Computed values

r2SCAN+rVV10 run on Sn2GeI6 (#162) finished: atomic volume = 39.1 Å3/atom
r2SCAN run on LaScAg (#129) finished: atomic volume = 27.2 Å3/atom
r2SCAN run on Sr2AgTcO6 (P21/c) finished: atomic volume = 13.8 Å3/atom
r2SCAN+U run on AcAl2CrO6 (#15) finished: atomic volume = 12.2 Å3/atom
r2SCAN+rVV10 run on NaP2Po (#11) finished: atomic volume = 26.1 Å3/atom
r2SCAN run on La2PdPt (P21/m) finished: atomic volume = 25.4 Å3/atom
r2SCAN run on MgZr3O (#63) finished: atomic volume = 18.5 Å3/atom
r2SCAN run on Yb2Au2Pb (#127) finished: atomic volume = 24.1 Å3/atom; vs lab value: Yb2Au2Pb (P42/mnm): volume = 24.11 Å³/atom (293 K, diffraction)
r2SCAN run on Hf2MoPt (#123) finished: atomic volume = 18.0 Å3/atom
r2SCAN+U run on Sr3NbV2O9 (P2) finished: atomic volume = 12.1 Å3/atom
r2SCAN+rVV10 run on C16H30N2O4 (#5) finished: atomic volume = 8.2 Å3/atom
r2SCAN+rVV10 run on KTl2BiCl6 (#146) finished: atomic volume = 32.2 Å3/atom
r2SCAN run on Ti2AlGe3 (#38) finished: atomic volume = 15.8 Å3/atom
r2SCAN run on Y2In5Ge (Pmmm) finished: atomic volume = 23.8 Å3/atom
r2SCAN run on LaY2Au3 (#123) finished: atomic volume = 24.2 Å3/atom
r2SCAN+rVV10 run on Rb2Y2PuS6 (#12) finished: atomic volume = 29.3 Å3/atom